When BeHg₃S₄ (space group I4̄2m, no. 121) is calculated with r2SCAN, the r²SCAN fraction of the positive part of CTE(300 K) compensated by modes with γi < 0 is 20 %, the orientationally averaged coefficient of linear thermal expansion αL at 300 K from fully quasiharmonic r²SCAN calculations is 6.8 10⁻⁶/K and the r2SCAN mismatch in average coefficient of linear thermal expansion at 300 K against a target of 17 × 10⁻⁶/K is 10.43 10⁻⁶/K.
When Cu₃Li₂Si (space group R3̄m, no. 166) is calculated with r2SCAN, the volume is 13.2 Å^3/atom.
When chalcopyrite As₂BeSi is calculated with a calculation of effective masses (r2SCAN on HSE06's structure, without spin-orbit coupling), the lightest principal electron mass is 0.30 m_e, the largest principal value of the conduction-band effective mass tensor is 0.37 m_e, the electron DOS mass is 1.03 m_e, the splitting between the lowest and next conduction bands at the conduction band minimum is 0.23 eV, the smallest vertical gap to the next band up among states near the conduction band edge is 0.00 eV and the energy separation between the CBM and the opposite-spin conduction band edge is 0.00 eV.
We ran an optimally tuned hybrid with spin-orbit coupling on monoclinic wolframite scandium niobate and found that its calculated band gap is 5.56 eV. In experiments on it, the band gap is 4.8 eV (monoclinic wolframite-type, powder, UV-vis diffuse reflectance).
When Ag2ZnSiTe4 (space group I-4) is calculated with HSE06, the net magnetic moment μ is 0.00 μB per atom.
When Gd₃O₆Sc (space group Cmc2₁, no. 36) is calculated with r2SCAN+rVV10, the heat of formation is -3.77 eV/atom.
When MgSeTeZn (space group R3m, no. 160) is calculated with r2SCAN, the density is 4.45 g/cm3, the energy relative to competing phases is 27 meV per atom and the energy of cohesion is 2.99 eV/atom.
When Na3HgF7 (space group Cm) is calculated with r2SCAN (remark: the magnetic order is undecided), the largest site-resolved magnetic moment is 0.52 Bohr magnetons, the μ_0M_s is 0.15 T and the ferromagnetic stabilization energy relative to the lowest competing magnetic order is 2 meV per magnetic atom.
We ran Boltzmann equation in the hybrid HSE06 on BeS₄Zn₃ (space group I4̄2m, no. 121) (temperature: 300) and found that its average lattice thermal conductivity at 300 K (HSE06) is 18.61 W/m-K, its lattice contribution to the thermal conductivity at 300 K, minimized over direction (Boltzmann equation, HSE06 hybrid functional) is 18.10 W/m-K, its HSE06 Boltzmann-transport lattice thermal conductivity anisotropy (highest/lowest direction) at 300 K is 1.09, its HSE06 mean relative line width of the phonon modes at 300 K from the Peierls-Boltzmann equation is 0.74 % and its relative coherence contribution to the lattice thermal conductivity at 300 K (BTE, HSE06) is 0.54 %.
We ran r2SCAN on Ca3Sn2O7 (space group Cmc21) and found that its κ_lat along the a axis at 300 K from the phonon Boltzmann equation in r2SCAN is 4.11 W/m-K, its κL along b at 300 K (r2SCAN, phonon BTE) is 4.88 W/m-K, its r2SCAN BTE lattice thermal conductivity along c at 300 K is 5.30 W/m-K, its phonon MFP at 50% of cumulative κL at 300 K from the Boltzmann transport equation with r2SCAN is 43.0 nm, its κL (avg., isotopically pure, 300 K, r2SCAN-BTE) is 4.78 W/m-K and its proportion of heat-carrying phonon scattering due to four-phonon interactions in an r2SCAN BTE calculation at 300 K is 9.0 %.
When barium indate (Ba₂In₂O₅) (space group Ima2, no. 46) is calculated with r2SCAN, the r2SCAN high-frequency relative permittivity is 4.16.
We ran r2SCAN+U on Bi₂FeGaO₆ (space group R3, no. 146) and found that its net magnetic moment μ is 0.00 μB per atom.
We ran r2SCAN on NdScSi (space group I4/mmm) and found that its volume is 24.5 Å^3/atom.
When a (010) slab of triclinic strontium pyrovanadate is calculated with r2SCAN, the E_vac − E_VBM is 7.40 eV.
We ran vdW-DF3-opt2 on N₃Y₄ (space group R3̄m, no. 166) and found that its net magnetic moment μ is 0.00 μB per atom.
When a (110) slab of In₄Se (space group I4/m, no. 87) is calculated with r2SCAN+rVV10 (remark: perhaps lowered by a distortion), the surface energy per unit area is 0.41 J/m^2.